Benchmark for Na6Sn2S7 (C2/c)

Volume: calculated: PET-OMAD-S (machine-learned potential) 24.39 Å³/atom; GGA-PBE 25.71 Å³/atom; r²SCAN 24.66 Å³/atom | lab: 24.72 Å³/atom (diffraction)